Simulation summary

With GW (G0W0 from PBE), we obtain for zinc blende ZnSe in F-43m (P = 1.5 GPa) a calculated band gap of 2.23 eV. Experiment gives ZnSe (zincblende, F-43m) at ambient pressure a band gap of 2.7 eV (298 K). With HSE06@PBE, we obtain for cubic InP in F-43m (P = 3 GPa) a calculated band gap of 1.59 eV. When InP (cubic (-43m), F-43m) at ambient pressure is measured, the band gap is 1.35 eV. Calculations on AlBNAs in R3m ((0001) biaxial strain, ε∥ = -3%, ε⊥ = 0) with mBJ yield a calculated band gap of 0.57 eV. Calculations on zinc-blende ZnS in F-43m (at 3 GPa) with WC yield a calculated band gap of 2.22 eV. In the lab, ZnS (sphalerite, F-43m) at ambient pressure shows a band gap of 3.6 eV (at Γ). With r²SCAN, we obtain for rock salt TaC in Fm-3m (-1.6% (001) biaxial strain) a calculated band gap of 0.00 eV. With PBE+D3, we obtain for Na3As-type Li3P (+0.5% (11-20) biaxial strain) a calculated band gap of 0.68 eV. With GW (G0W0 from PBEsol), we obtain for half-Heusler TiPtGe in F-43m (P = 6 GPa) a calculated band gap of 1.31 eV. Calculations on rock-salt SrSe in Fm-3m with GW (G0W0 from PBE) yield a calculated band gap of 3.46 eV. Experiment gives it a band gap of 3.81 eV (single crystal, optical spectra). With GGA-PBEsol, we obtain for rutile SnO2 in P42/mnm (+3% (001) biaxial strain) a calculated band gap of 0.65 eV. In the lab, unstrained SnO2 (rutile, P42/mnm) shows a band gap of 3.8 eV (powder, UV-vis-NIR diffuse reflectance). Calculations on wurtzite BP with GFN1-xTB (tight binding) yield a calculated band gap of 2.57 eV. Experiment gives BP (phase not stated) a band gap of 2.1 eV (indirect, approximate). With GGA-PBE, we obtain for TiAl3 in I4/mmm (using the VAl3 cell parameters) a calculated band gap of 0.00 eV. When unstrained TiAl3 (phase not stated) is measured, the band gap is 0 eV (metallic, no gap). With HSE06@PBE, we obtain for ordered In0.5Al0.5N in R3m ((0001) biaxial strain, ε∥ = +1.6%, ε⊥ = 0) a calculated band gap of 1.84 eV. Measurements on In0.5Al0.5N (alloy, wurtzite, P63mc) find an optical gap of 2.56 eV (film, sputtered on sapphire, degenerate n-type 10^20-10^21 cm-3, Burstein-Moss shifted). With HSE06@PBE, we obtain for zinc-blende BeSe in F-43m (-1.5% uniaxial strain along [111]) a calculated band gap of 3.32 eV. Measurements on unstrained BeSe (adamantine, F-43m) find a band gap of 4.3 eV (300 K). With GGA-PBEsol, we obtain for cubic AlP (-1% uniaxial deformation along [001]) a calculated band gap of 1.36 eV. In the lab, unstrained AlP (F-43m) shows a band gap of 2.5 eV (0 K). Calculations on MgNiAs in F-43m with LDA yield a calculated band gap of 0.00 eV. With GGA-PBE, we obtain for antifluorite Mg2Si (+3% uniaxial deformation along [001]) (remark: doubtful: the gap is so narrow that the bands may be crossed or inverted) a calculated band gap of 0.12 eV. Experimentally, unstrained Mg2Si (Fm-3m) has a band gap of 0.8 eV (approximate value). Calculations on InScN2 in P-4m2 with GGA-PBE yield a calculated band gap of 1.31 eV. Calculations on Al in Fm-3m (-0.75% (001) biaxial strain) with GGA-PBE yield a calculated band gap of 0.00 eV. Measurements on unstrained Al (Fm-3m) find a band gap of 0 eV (a metal, no gap). Calculations on GaAl2P3 in I-4m2 with MS2 yield a calculated band gap of 1.95 eV. Calculations on Li2CuSb in F-43m with GW (G0W0 from PBE) yield a calculated band gap of 0.71 eV. With r²SCAN, we obtain for Nb3Sb in Pm-3n (P = 9 GPa) a calculated band gap of 0.00 eV. In experiments on Nb3Sb (Pm-3n) at ambient pressure, the band gap is 0 eV (a metal, no gap). Calculations on ordered BeTe0.75Se0.25 in P-43m with GW (G0W0 from PBE) yield a calculated band gap of 2.71 eV. With GW (G0W0 from PBE), we obtain for LiI in Fm-3m a calculated band gap of 5.98 eV. In experiments on it, the band gap is 6.1 eV (rock salt, mostly low-temperature values). With GGA-PBE, we obtain for HfNbC2 in P4/mmm (using the TaNbC2 cell parameters) a calculated band gap of 0.00 eV. With GGA-PBEsol, we obtain for RuIrCuAg in P4mm a calculated band gap of 0.00 eV. With PBE+D3(BJ), we obtain for hexagonal Li3Sb in P63/mmc a calculated band gap of 0.44 eV. Experimentally, it has a band gap of 1.0 eV (α, Na3As type, thermal gap, approximate). Calculations on α-GeTe in R3m (-3% (0001) biaxial strain) with HSE (remark: doubtful: so small a gap may close between the k-points) yield a calculated band gap of 0.04 eV. Experiment gives unstrained GeTe (R3m) an optical gap of 0.5 eV. With r²SCAN, we obtain for Cu3Sn in Fm-3m (using the Cu3Al cell parameters) a calculated band gap of 0.00 eV. Experimentally, unstrained Cu3Sn (phase not stated) has a band gap of 0 eV (a metal, no gap). With LDA, we obtain for 2H delafossite CuAlO2 a calculated band gap of 2.13 eV. Calculations on galena (PbS) in Fm-3m (+3% (111) biaxial strain) with WC (remark: doubtful: the gap is so narrow that the bands may be crossed or inverted) yield a calculated band gap of 0.03 eV. Experimentally, unstrained PbS (NaCl type, Fm-3m) has a band gap of 0.42 eV (300 K, direct). Calculations on rock salt BaS (+0.75% (111) biaxial strain) with PBE0 yield a calculated band gap of 3.94 eV. When unstrained BaS (Fm-3m) is measured, the band gap is 3.78 eV. Calculations on rock-salt NaBr in Fm-3m with HSE yield a calculated band gap of 5.30 eV. Experiment gives NaBr (Fm-3m) a band gap of 7.1 eV.